D019 WIr3 by r2SCAN meta-GGA -> density 21.88 g/cm³, energy above competing phases -65 meV/atom, cohesive energy 7.69 eV/atom, states at Fermi level 0.50 per eV per atom
hexagonal Hf5Al3N in P6_3/mcm by r2SCAN, intrinsic part, bands filled at 300 K (remark: two meshes differ by 20) -> spin Hall conductivity in r2SCAN with the spin along its own flow 2 ħ/e S/cm
(111) orthorhombic SrSn4 surface in Cmcm by r2SCAN meta-GGA -> surface energy 0.46 J/m²
monoclinic Pt5B2 in C2/c by r2SCAN meta-GGA -> ratio of the second-greatest to the greatest of the three principal plasma energies 1, share of sunlight that a flat surface absorbs 39 %, transmittance of daylight through a film 10 nm thick 26 %, plasmonic quality −ε1/ε2 at 633 nm 0.24, reflectance at 633 nm 59 %, contrast of the reflectance between polarisations at 633 nm 3 points
tetragonal Ba2AsCl in I4_1/amd by HSEsol -> electronic permittivity 5.92, lowest optical vibration at Γ 54 cm⁻¹, highest vibration at Γ, with the longitudinal shift 184 cm⁻¹
rhombohedral Hf5Ga2C3 in R-3m by the Boltzmann equation for a metal (r2SCAN, scaled by Ziman's formula, with PBEsol's spin-orbit correction) -> phonon-limited resistivity at 77 K by Ziman's formula in r2SCAN, with any correction for spin-orbit coupling 3.84 μΩ cm
trigonal Y2ScN3 in P-3m1 by r2SCAN meta-GGA -> lattice thermal conductivity in its best direction at 300 K by the Boltzmann equation in r2SCAN 12.09 W/(m K)
(010) orthorhombic ZrTe5 surface in Cmcm by r2SCAN+rVV10 -> work function 4.43 eV
rhombohedral PtTe in R-3m by Eliashberg theory (on r2SCAN's linear response, with PBEsol's spin-orbit correction) -> product of λ and the phonons' mean square energy in r2SCAN, with any correction for spin-orbit coupling 65 meV², logarithmic mean energy of the phonons that couple in r2SCAN, with any correction for spin-orbit coupling 9.5 meV
tetragonal RbMg4P3 in P4/mmm by strained cells' levels (r2SCAN, without spin-orbit coupling) -> electrons' deformation potential 2.8 eV
tetragonal BaRuO4 in I4_1/a, temperature: 300 by Boltzmann equation in the hybrid HSE06 (remark: without scattering by spins) -> mean lattice thermal conductivity at 300 K by the Boltzmann equation in HSE06 1.53 W/(m K), lattice thermal conductivity in its worst direction at 300 K by the Boltzmann equation in HSE06 1.32 W/(m K), ratio of the best direction's lattice thermal conductivity to the worst's at 300 K by the Boltzmann equation in HSE06 1.24
(11-20) hexagonal Th6MnHg2 surface in P-62m by r2SCAN meta-GGA -> surface energy 1.03 J/m²
rhombohedral ordered GeTe0.25Se0.75 in R3m by G0W0 from r2SCAN (with r2SCAN's spin-orbit coupling added) -> calculated least direct gap by G0W0 with spin-orbit coupling 0.36 eV, calculated excess of the least direct gap over the band gap by G0W0 with spin-orbit coupling 0.06 eV
CsAsOF4 in P21/c by r2SCAN+rVV10 -> energy of formation -2.50 eV per atom
cubic LaAu4Sn12 in Im-3 by r2SCAN meta-GGA -> bulk modulus 73 GPa
monoclinic KNd2NbO6 in C2/m by HSE06 hybrid DFT (remark: 4f levels left out) -> calculated least direct gap 5.26 eV
orthorhombic LiAsF6·H2O in Imma by HSE06 hybrid DFT -> calculated least direct gap 7.08 eV
rhombohedral ThSc2 in R-3m by r2SCAN meta-GGA -> density 6.58 g/cm³, energy above competing phases 31 meV/atom, cohesive energy 4.63 eV/atom, states at Fermi level 1.34 per eV per atom
triclinic Hf3SnO8 in P1 by r2SCAN meta-GGA -> static permittivity 18.0 [expt.: Hf3SnO8 (alloy, Pbcn): static permittivity = 13 (dielectric measurement)]
ZnAlAsS in Pca21 by r2SCANh (remark: without LO-TO splitting) -> top optical phonon 402 cm⁻¹
ZnSc6S4 in Cmcm by r2SCAN meta-GGA -> London penetration depth without defects in r2SCAN, with any correction for spin-orbit coupling 92 nm, coherence length without defects in r2SCAN, with any correction for spin-orbit coupling 652 nm, product of λ and the phonons' mean square energy in r2SCAN, with any correction for spin-orbit coupling 221 meV², logarithmic mean energy of the phonons that couple 19.3 meV
hexagonal ScVB4 in P6/mmm by r2SCAN meta-GGA -> spin polarisation of the current, negative for the minority spin 0.00 %, lowest plasma frequency of any direction 2.87 eV, highest plasma frequency of any direction 4.27 eV, resistivity times mean free path 17.1 10⁻¹⁶ Ω m², resistivity times mean free path, along the best axis 13.8 10⁻¹⁶ Ω m², resistivity times mean free path, along the worst axis 32.6 10⁻¹⁶ Ω m²
(131) orthorhombic Nb8Fe surface in Fmmm, nonmagnetic calculation by r2SCAN meta-GGA -> surface energy 2.53 J/m²
(110) tetragonal MnFeGa2 surface in P4/mmm by r2SCAN meta-GGA -> surface energy 1.55 J/m²